LDA predicts that Cd$_{2}$LaNi (Cmcm, No. 63) has a calculated band gap of 0.00 eV.

GGA-PBEsol predicts that MoAu$_{5}$ (P2/m, No. 10) (+0.8% (001) biaxial strain) has a calculated band gap of 0.00 eV.

LDA predicts that InAlSbAs (P3m1) has a calculated band gap of 0.00 eV.

M11 predicts that C$_{6}$H$_{8}$Cl$_{6}$Cu$_{2}$N$_{4}$ (P$\bar{1}$, No. 2) (-2.4% (001) biaxial strain) (remark: not the ground state) has a calculated band gap of 8.17 eV.

r²SCAN predicts that SnCd$_{2}$S$_{2}$Se (I4mm, No. 107) (-0.75% (110) biaxial strain) has a calculated band gap of 0.00 eV.

HSE12 gives Bi$_{4}$P$_{2}$Se$_{3}$ (P$\bar{3}$m1, No. 164) (cell parameters taken from Bi$_{4}$As$_{2}$Se$_{3}$) a calculated band gap of 0.96 eV.

v2-sregTM gives TaMo$_{2}$S$_{3}$Se$_{3}$ (Cm, No. 8) (+1% (001) biaxial strain) a calculated band gap of 0.00 eV.

r²SCAN+D4 predicts that CO$_{2}$ (P4$_{2}$/mnm, No. 136) (under 4 GPa pressure) has a calculated band gap of 7.22 eV.

HSE predicts that Ge$_{2}$Bi$_{2}$S$_{2}$Te$_{3}$ (R3m, No. 160) has a calculated band gap of 0.78 eV.

LDA predicts that W2Co3Al (P4/mmm) (on the lattice of Ti2Co3Al) has a calculated band gap of 0.00 eV.

HSE predicts that K3Ag3SbAs (R3m) (at 6 GPa) has a calculated band gap of 1.46 eV.

HSEsol predicts that HgI (I4/mmm, No. 139) has a calculated band gap of 2.48 eV. As measured, it has a band gap of 2.37 eV (at 300 K, by optical absorption, on a single crystal).